First-principles data

Compound; Symmetry; Case; Theory; Theoretical smallest valence-to-conduction band gap at the same k-point [eV]; expt.
orthorhombic CdMg2Se4Zn; Amm2; -; DD-RSH-CAM; 3.197; -
tetragonal Al2B3N5; I-4m2; pressurized to 2 GPa; r²SCAN+D4; 3.886; -
In4AlP3Sb2; Imm2; on the lattice of In4AlAs3Sb2; HISS; 0.799; -
triclinic CdIn2N8P2Zn3; P1; -; DFT-HSE06; 2.391; -
tetragonal NbO5P; P4/nmm; -; RS-DDH; 6.058; -
cubic Na3S4Sb; -; -; M05-2X; 5.927; -
monoclinic Cd2MgO3SZn; Pm; -; HSE12s; 1.886; -
cubic BaSe; Fm-3m; constrained to the PbSe lattice; DFT (LDA); 1.313; unstrained BaSe (NaCl structure, Fm-3m): smallest direct gap 3.66 eV (2 K, at X)
orthorhombic AsGaInP; P2221; -; r²SCAN0; 1.961; -
orthorhombic Ca2CdSe2Te2Zn; Pmm2; -; r²SCAN+SOC; 1.504; -
NaMgTlF4; I4mm; -; DFT-PBEsol; 3.624; -
orthorhombic ordered Sc0.75Al0.25N; Pmmn; -; TASK; 1.097; -
rhombohedral BN; -; ε_[11-20] = -2%, uniaxial; rev-vdW-DF2; 4.698; BN (hexagonal (layered), P63/mmc): smallest direct gap 6.42 eV (film, 300 K, photocurrent excitation spectroscopy)
Cs2CaMgF6; Fm-3m; -; DFT (LDA); 7.075; -
monoclinic CdGeLi2S2Se2; C2; -; DD-PBE0; 3.133; -
CuPt-ordered GaP0.5As0.5; -; +1% biaxial (0001) strain at constant perpendicular cell length; TPSSh; 1.615; GaP0.5As0.5 (alloy, F-43m): smallest direct gap 2.04 eV (polycrystal, 1e+17 carriers per cm³, 300 K, electroreflectance)